PBEsol run on CoMoN2 [P63mc, #186] finished: calculated density = 7.877 g/cm³, avg. NN distance r_NN = 1.930 Å, lattice constant a = 2.824 Å, cell parameter along the c axis = 11.16 Å, mean distance between the cobalt site and the 4 closest atoms = 1.939 Å
SevenNet-l3i5+D3(BJ) (machine-learned potential) run on AgSnI3 [P1, #1] (remark: doubtful) finished: volume = 35 Å³ per atom
SOGGA11 run on SrAu2Cd [R-3m, #166] finished: volume = 27 Å³ per atom
PBEsol run on Ba2SrH3O3Br3 [R3, #146] finished: volume = 20 Å³ per atom
PBEsol run on LuNi [Pm-3m], on the lattice of ScNi finished: DOS within ~0.2 eV of E_F = 0.564 states/eV per atom, ⟨v_F⟩ = 6.956 10⁵ m/s, maximum spin magnetic moment on a single atom = 0.000 Bohr magnetons, Drude ħω_p (rms average over x, y and z) = 6.843 eV, direction-averaged ρλ = 7.257 10⁻¹⁶ Ω m²
HSE06+D3(BJ) run on IrTeBr [P3m1, #156] finished: volume = 24 Å³ per atom
optB86b-vdW run on RbMgAuSe2 [P2/c] finished: volume = 28 Å³ per atom
HSE06 run on ZnGa2SiAs4 [I-42m, #121], +2% biaxial strain in the (100) plane finished: computed E_g (direct) = 1.343 eV, strain energy per atom = 6.729 meV/atom, average in-plane stress (tensile positive) = 2.357 GPa
r²SCAN run on ZrTaC2 [P4mm, #99], on the lattice of TiTaC2 finished: avg. NN distance r_NN = 2.166 Å, mean distance between the zirconium site and the 6 closest atoms = 2.214 Å
HSE06 run on Ta2Mo4CrWN4 [I4mm, #107] finished: net spin moment = 0.2 Bohr magnetons per atom
PBEsol run on CsZnAs [P63/mmc, #194] (remark: doubtful: two programs disagree under PBEsol) finished: average lattice thermal conductivity at room temperature = 2.485 W/(m K), lattice thermal conductivity κ_⊥ (normal to c) at room temperature = 3.133 W/(m K), lattice contribution to the c-axis thermal conductivity at room temperature = 1.189 W/(m K), orientation-averaged phonon thermal conductivity at room temperature for isotopically pure material = 2.516 W/(m K)
HSE06 run on Y2SbSe [C2/m, #12] finished: computed band gap = 0.0 eV
LAK run on Mn2AlB2 MAB phase finished: DOS within ~0.2 eV of E_F = 0.564 states/eV per atom, spin polarisation of the electronic states near the Fermi level = -48.65 %, maximum spin magnetic moment on a single atom = 2.510 Bohr magnetons; vs measured: ordered moment = 0.71 μB (for Mn, at 1.6 K, by neutron diffraction)
r²SCAN run on GeSe2 [I-42d], -3% biaxial strain in the (110) plane finished: computed E_g (direct) = 2.279 eV; vs measured: unstrained GeSe2 (P21/c): band gap = 2.5 eV (crystalline)
HSE06 run on Zr2Se [P63/mmc], +1.5% biaxial strain in the (11-20) plane finished: lowest Γ-point phonon frequency excluding acoustic modes (imaginary reported as negative) = 84.71 1/cm
r²SCAN run on Au4Ag2ZnCd [I4/mmm, #139] finished: DOS within ~0.4 eV of E_F = 0.272 states/eV per atom, maximum zone-centre phonon frequency ω_max of the modelled cell = 157.4 1/cm
PBEsol run on Sn2TiO4 [P-3m1, #164] finished: volume = 17 Å³ per atom
PET-MAD-S 1.6 (machine-learned potential) run on Ba2MgP2 [Cmc21] (remark: without LO-TO splitting) finished: highest Γ-point phonon frequency = 289 1/cm
PBEsol run on Ge8SSe6Te [Cmmm, #65] finished: volume = 22 Å³ per atom
MS-B86bl run on SrAg2PbGe [Imm2, #44] finished: DOS within ~0.2 eV of E_F = 0.304 states/eV per atom
HSE03 run on Sn3Ge4C [P3m1, #156] finished: computed band gap = 0.0 eV
PBEsol run on LiHf2N3 [P-3m1, #164] finished: electron band mass = 0.58 m_0
HSE06 run on CdZn2In2O6 [R3m], at 2.5 GPa finished: lattice constant a = 3.430 Å, cell parameter along the c axis = 42.88 Å, calculated density = 6.486 g/cm³, avg. NN distance r_NN = 2.032 Å, minimum first-shell coordination distance d_min of O = 1.931 Å, longest center-to-vertex distance in the O coordination polyhedron = 2.175 Å
PET-OMat-S+D3(BJ) (machine-learned potential) run on K2CdSnS4 [I-4], at 0.5 GPa finished: volume = 27 Å³ per atom